Calculations on WMoTe4 (P-6m2) (+1.5% biaxial strain in the (0001) plane) with HSE06 yield a calculated band gap E_g of 1.05 eV. Calculations on fcc Pd (+1% strain applied along the [111] axis) with GFN1-xTB (tight binding) yield a volume per atom of 15.9 Å³ per atom. Experiment gives unstrained Pd (Fm-3m) a volume of 14.75 Å³/atom (diffraction). With PBEsol, we obtain for B2 CoGa (Pm-3m, cubic) (remark: doubtful: differences from other cells or methods may come from unequal k-meshes, smearings or other settings; without LO-TO splitting) a highest-frequency Γ mode without LO–TO splitting of 245 1/cm. With WC, we obtain for a sheet of Bi2Te2Se a hole eff. mass (directional harmonic avg.) of 0.325 m_0. Calculations on trigonal In4GaAlN6 (P3m1, trigonal) (-1% strain applied along the [11-20] axis) with PBE yield a calculated band gap E_g of 0.33 eV. With rev-vdW-DF2, we obtain for orthorhombic BN (Fmm2, orthorhombic) ((010) biaxial strain, ε = +1.5%) an a of 2.550 Å, a lattice parameter b of 6.565 Å, a c lattice constant of 4.410 Å, a density ρ of 2.233 g/cm³, an average nearest-neighbor distance of 1.471 Å and a minimum first-shell distance around N of 1.471 Å. When unstrained BN (zincblende, F-43m) is measured, the density is 3.4 g/cm³ (technical-grade ceramic, approximate guide value). Calculations on cubic SrTiO3 ((110) biaxial strain, ε = -1.2%) with PBEsol yield a calculated band gap E_g of 1.76 eV. In the lab, unstrained SrTiO3 (perovskite, Pm-3m) shows a band gap of 3.25 eV (ellipsometry). With r²SCAN, we obtain for monoclinic YSc2N3 (C2/c, monoclinic) (remark: doubtful) a m_e* of 0.23 m_0. With PBEsol, we obtain for tetragonal RbSrInP2 (P-4m2, tetragonal) (remark: doubtful) a hole eff. mass (directional harmonic avg.) of 3.709 m_0. With AM05, we obtain for rhombohedral ZnPbSSe (R3m, rhombohedral) a volume per atom of 22.2 Å³ per atom. Calculations on Hg2SSe (Amm2) (at 1 GPa) with RPBE yield an average DOS within approximately ±0.2 eV of the Fermi level of 0.370 states/eV per atom and an average v_F of 5.411 10⁵ m/s. With PBE+D3, we obtain for cubic Rb2SnI6 (Fm-3m, cubic) a heat of formation of -1.25 eV per atom. Calculations on monoclinic ordered CuIn0.5Al0.5O2 (C2/m, monoclinic) ((001) in-plane biaxial strain of +1%, no out-of-plane cell relaxation) with PBEsol yield a m_e* of 0.50 m_0. Calculations on orthorhombic ScLuAl2O6 (Pmma, orthorhombic) with PBE yield a density ρ of 6.175 g/cm³, an average nearest-neighbor distance of 1.942 Å, an a of 7.493 Å, a lattice parameter b of 5.187 Å, a c lattice constant of 5.118 Å and a ⟨d⟩ from the Sc site to its 5 NNs of 2.170 Å. With PBE, we obtain for trigonal GaBBi2 (P3m1, trigonal) ((0001) biaxial strain, ε = -0.8%) a volume per atom of 26.7 Å³ per atom. With GFN1-xTB (tight binding), we obtain for monoclinic ordered Ga0.75Al0.25As0.75Sb0.25 (Pm, monoclinic) (remark: without LO-TO splitting) a highest-frequency Γ mode without LO–TO splitting of 321 1/cm. Calculations on CuPt-type In0.5Ga0.5P with r²SCAN yield an elastic Debye temperature θ_D of 361.6 K. With optB88-vdW, we obtain for monoclinic ordered Hf0.5Zr0.5I4 (P2, monoclinic) a calculated minimum direct band gap of 1.849 eV. Calculations on alpha-CsCl (Pm-3m, cubic) with PBEsol+D3(BJ) yield a m_e* of 0.52 m_0. With PBE, we obtain for tetragonal Ba2AlTaO6 (P4/mmm, tetragonal) (remark: doubtful) a hole eff. mass (directional harmonic avg.) of 1.339 m_0. With PBE+U, we obtain for cubic CdMnFe4O8 (F-43m, cubic) a magnetization M of 1.07 μB per atom. Calculations on Ru5Co (P-6m2) with PBEsol (remark: doubtful) yield an average DOS within approximately ±0.2 eV of the Fermi level of 0.904 states/eV per atom and a largest single-site spin moment (m_max) of 1.108 Bohr magnetons. With PBEsol, we obtain for IrAl5 (R-3c) (-0.8% biaxial strain in the (0001) plane) an out-of-plane strain normal to (0001) of 0.857 %. With PBE, we obtain for cubic ReSTe (F-43m, cubic) (strained +4.5% in shear between [001] and [110]) an E_strained − E_unstrained of 6.715 meV atom⁻¹ and a τ of 2.137 GPa. Calculations on karrooite (MgTi2O5) (Cmcm, orthorhombic) ((001) biaxial strain, ε = +2%) with GFN1-xTB (tight binding) yield an E_strained − E_unstrained of 6.484 meV atom⁻¹ and a mean in-plane normal stress in the tension-positive convention of 5.053 GPa. With optB88-vdW, we obtain for monoclinic SnPtS4 (C2/m, monoclinic) a heat of formation of -0.55 eV per atom. With SevenNet-0 (machine-learned potential), we obtain for HgTaO3 (Pm-3m) a G_Hill of 61.27 GPa, a Hill Young's modulus E_H of 164.6 GPa, a C11 of 312.6 GPa, a C12 of 106.2 GPa, a C44 of 42.62 GPa and a Poisson's ratio from the Hill-averaged bulk and shear moduli of 0.343. With PBE, we obtain for monoclinic ordered In0.5Al1.5O3 (Cm, monoclinic) (remark: doubtful: it includes the strain energy of another functional's geometry) a heat of formation of -2.56 eV per atom. Calculations on trigonal ordered W0.75Mo0.25S0.25Se1.75 (P3m1, trigonal) ((0001) biaxial strain, ε = +2%) with LDA yield a calculated band gap E_g of 0.53 eV. With PET-OMAD-S (machine-learned potential), we obtain for tetragonal Tl2Ba2CuO6 (I4/mmm, tetragonal) ((100) biaxial strain, ε = +1.5%) an E_strained − E_unstrained of 2.950 meV atom⁻¹ and a mean in-plane normal stress in the tension-positive convention of 1.956 GPa. Calculations on Nb3Si (I-4) (-1.5% biaxial strain in the (001) plane) with PBE yield an a of 10.15 Å, a c lattice constant of 5.228 Å, a density ρ of 7.566 g/cm³, an average nearest-neighbor distance of 2.587 Å, a minimum first-shell distance around Si of 2.598 Å and a longest Si bond length in the first coordination shell of 3.163 Å. In experiments on unstrained Nb3Si (hexagonal), the density is 7.8 g/cm³. Calculations on rhombohedral ordered W0.5Mo0.5S1.5Se0.5 (R3m, rhombohedral) ((0001) biaxial strain, ε = +1.5%) with rev-vdW-DF2 yield a volume per atom of 18.9 Å³ per atom.